First-principles data

trigonal RbPbTlBr$_{6}$ in P312, -0.75% biaxial strain in the (11-20) plane
functional: DD-r²SCANH
computed band gap: 3.30 eV

cubic Mn$_{3}$Fe in Pm$\bar{3}$m
functional: mBEEF
volume: 10.0 Å³/atom

tetragonal Nb$_{2}$Ag in I4/mmm
functional: LAK
volume: 19.2 Å³/atom

In2Ga5Sb7 in R3m
functional: PBEsol
energy of formation: -0.09 eV/atom

TiSnTaS6 in P3m1
functional: LDA
energy of formation: -1.02 eV/atom

Nb2CuCS2 in P3m1
functional: MN15-L
density of states within about 0.2 eV of the Fermi level: 0.246 states/eV per atom

cubic ZrFeRhGa in F$\bar{4}$3m, +0.75% biaxial strain in the (001) plane
functional: r2SCAN
density of states within about 0.2 eV of the Fermi level: 0.100 states/eV per atom
energy relative to the unstrained cell: 1.726 meV/atom
mean in-plane stress, positive in tension: 2.518 GPa

trigonal Sr$_{2}$NH in P$\bar{3}$m1
functional: rVV10
energy of formation: -0.69 eV/atom

tetragonal ordered Zn$_{2}$AsI$_{0.5}$Br$_{0.5}$ in I$\bar{4}$
functional: PBEsol
mean electron mass: 0.10 m_e

trigonal Ti$_{3}$TeO$_{5}$ in P31m
functional: r²SCAN+D3(BJ)
hole mass (harmonic mean over directions): 2.111 m_e

orthorhombic ordered RbCuS$_{0.5}$Se$_{0.5}$ in Amm2
functional: r²SCAN+D3(BJ)-ATM
static permittivity: 6.8

tetragonal ordered Hf$_{0.5}$Zr$_{0.5}$TaGe in I4mm
functional: r2SCAN
volume: 18.4 Å³/atom

cubic Mn$_{2}$CoSn in F$\bar{4}$3m, -2% biaxial strain in the (111) plane
functional: MS-PBEl
remark: doubtful: the run may have ended in a false, metastable or unconverged electronic or spin state
spin polarisation near the Fermi level: -48.73 %
largest spin moment on one atom: 3.656 μB

orthorhombic ordered YSc$_{0.5}$In$_{0.5}$N$_{2}$ in Pmm2
functional: MACE-MPA-0+D3(BJ) (machine-learned potential)
bulk modulus: 178 GPa

RhGe2 in Fm-3m
functional: HSE06
volume: 16.8 Å³/atom

Ir3PtCu4 in P4/mmm
functional: MS1
density of states within about 0.2 eV of the Fermi level: 1.365 states/eV per atom

tetragonal InNiSn in P4/nmm
functional: MACE-MPA-0 (machine-learned potential)
shear modulus (Hill average): 23.95 GPa
Young's modulus (Hill average): 64.50 GPa
elastic constant C11: 107.8 GPa
elastic constant C12: 46.28 GPa
elastic constant C13: 43.46 GPa
elastic constant C33: 154.3 GPa

monoclinic CsAuF$_{5}$ in C2/m
functional: r2SCAN
remark: without LO-TO splitting
top optical phonon: 601 cm-1

AsBrZn2 in No. 122
functional: PET-MAD-S 1.6 (machine-learned potential)
remark: without LO-TO splitting
top optical phonon: 299 cm-1

LaNi2P2 in I4/mmm, at 5 GPa
functional: PBEsol
phonon-limited resistivity at 300 K: 20.0 μΩ cm
experiment: LaNi2P2 (I4/mmm) at ambient pressure: resistivity = 152 μΩ cm (polycrystal, 300 K, four-probe ac)

tetragonal AgAuAl$_{2}$S$_{4}$ in I$\bar{4}$
functional: N12
remark: doubtful: the cell and its end members may not have kept one structure
energy of mixing from AgAlS2 and AuAlS2 in the I-42d structure: -0.922 meV/atom

CaAl2Si2-type BaCd2As2 in P-3m1, at 2 GPa
functional: r²SCANh
computed band gap: 1.27 eV
experiment: BaCd2As2 (P-3m1) at ambient pressure: band gap = 0.73 eV (powder, photoluminescence)

GaPS2Se2 in P1
functional: mBJ
computed band gap: 2.59 eV

rhombohedral InSbO$_{3}$ in R3m
functional: PBE0
computed band gap: 4.90 eV